Simulation summary

formula	space group	case	theory	result	experiment
Al<sub>4</sub>Ir<sub>5</sub>RuTa<sub>2</sub>	I4/mmm, tetragonal	-	MACE-MPA-0 (machine-learned potential)	formation energy -0.83 eV atom⁻¹	-
ordered Hf<sub>0.5</sub>Ti<sub>0.5</sub>S<sub>1.5</sub>Se<sub>0.5</sub>	Pm, monoclinic	biaxial ε<sub>∥</sub> = +1%, (100) plane	r2SCAN+D3(BJ)	V/N 21.7 Å^3/atom	-
SrMgF<sub>4</sub> (strontium magnesium fluoride)	Cmcm, orthorhombic	-	r2SCAN meta-GGA	V/N 13.4 Å^3/atom	SrMgF4 (P21): volume 13.31 Å³/atom (298 K, diffraction)
NaTaF<sub>6</sub> (sodium hexafluorotantalate)	R-3m, rhombohedral	-	r2SCAN meta-GGA	V/N 15.9 Å^3/atom	-
stannite-type CdCu<sub>2</sub>SiTe<sub>4</sub>	-	biaxial ε<sub>∥</sub> = -1.2%, (110) plane	DFT (PBEsol)	average electron effective mass 0.17 m₀	-
AgCu2LaBi2	P-3m1	-	MACE-MPA-0 (machine-learned potential)	formation energy -0.22 eV atom⁻¹	-
In3GaS4Te2	Cm	-	r2SCAN meta-GGA	formation energy -0.58 eV atom⁻¹	-
ordered Hf<sub>0.5</sub>Ti<sub>1.5</sub>CN	Pmmm, orthorhombic	biaxial ε<sub>∥</sub> = -0.5%, (001) plane	MACE-MPA-0 (machine-learned potential)	E<sub>strain</sub> 1.006 meV/atom; average in-plane normal stress (+ tensile, − compressive) -3.114 GPa	-